First-principles data

| crystal | space group | system | theory | remark | calculated energy gap [eV] | experiment |
|---|---|---|---|---|---|---|
| double perovskite Sr₂YTaO₆ | - | - | HSE06 | - | 5.51 | optical gap 4.7 eV (at room temperature, from the onset of optical absorption) |
| ordered Hf₀.₅Ti₁.₅Pd | P4mm | (110) face, d_slab = 6.6 Å | PBEsol | - | 0.00 | - |
| Na₂CdSnS₄ | I4̄ | (100) face, d_slab = 12.9 Å | HSE06 | - | 3.00 | - |
| BaMgZn₂Ga₂ | P3̄m1 | (112̄0) face, d_slab = 8.8 Å | r2SCAN | - | 0.00 | - |
| SrAuSn | P6̄m2 | - | HSEsol+SOC | - | 0.00 | - |
| YCoGe₂ | Cmcm | (001) face, d_slab = 4.1 Å | HSE06 | - | 0.00 | - |
| Ce₆CoSn₂ | P6̄2m | - | mBEEF | doubtful | 0.00 | - |
| Ag₂Se | Pnma | (010) face, d_slab = 7.2 Å | HLE16 | - | 0.90 | bulk Ag2Se (β): band gap 0.07 eV |
| YZr₂Ga | Cmcm | - | HSE12s | - | 0.00 | - |
| Y₃ScAl₄O₁₂ | Pm | - | HSE06 | - | 6.60 | - |
| ScInSe2 | R3m | (11-20) surface, 7.6 Å film | HISS+SOC | - | 1.35 | - |
| AgZnInS₃ | P1 | - | HSEsol | - | 1.42 | - |
| ordered In₀.₆Al₀.₄As₀.₈Sb₀.₂ | Imm2 | (100) face, d_slab = 8.5 Å | HSE06 | - | 1.53 | - |
| Cu₂InSn | Pmmn | (100) face, d_slab = 8.2 Å | HSE06 | - | 0.00 | - |
| WPt₃Ni | C2/c | (110) face, d_slab = 8.4 Å | HSE06 | - | 0.00 | - |
| CaNi₂Ga₂ | - | (100)-oriented slab, thickness ≈ 8 Å | HSE06 | - | 0.00 | - |
| CuAl₅ | P4/mmm | (101) face, d_slab = 10.9 Å | LDA | - | 0.00 | - |
| WNi₂ | Immm | (110) face, d_slab = 10.6 Å | WC | - | 0.00 | - |
| YPtAu2 | I4/mmm | - | SOGGA | - | 0.00 | - |
| K₂HOBr | P2₁/m | - | SCAN | - | 4.21 | - |
| MgSb₂F₈ | C2/m | two-dimensional structure, 1 ML | HSE06+D3 | - | 6.56 | - |
| Mn3Fe2Co | Cmm2 | (010) surface, 3.9 Å film | HSE06 | - | 0.00 | - |
| ordered In₀.₅Al₀.₅S | C2/m | - | HSE06 | - | 0.00 | - |
| MgRuIrGe | F4̄3m | - | HSE06 | - | 0.00 | - |
| Co₃Pt₂NiSi₃ | P3m1 | (112̄0) face, d_slab = 7.6 Å | r2SCAN | - | 0.00 | - |
| LaSnO | - | (100)-oriented slab, ~10 Å thick, indexed on the ordered crystal's axes | PBEsol+U | - | 0.00 | - |
| Sc2AuGa3 | P3m1 | (11-20) surface, 10.8 Å film | LDA | - | 0.00 | - |
| LuBiO₄ | P2/c | - | HSE06 | - | 1.92 | - |
| Mg₄IrRh₃ | R3̄m | - | BEEF-vdW | - | 0.00 | - |
| LaZnAl | C2/m | (110) face, d_slab = 7.9 Å | HSE06 | - | 0.00 | - |
| SrO2 | Cmcm | (100) surface, 5.2 Å film | HSE12 | - | 4.35 | - |
| Y5InAl4 | P4/mmm | (110) surface, 10.1 Å film | HSE06 | - | 0.00 | - |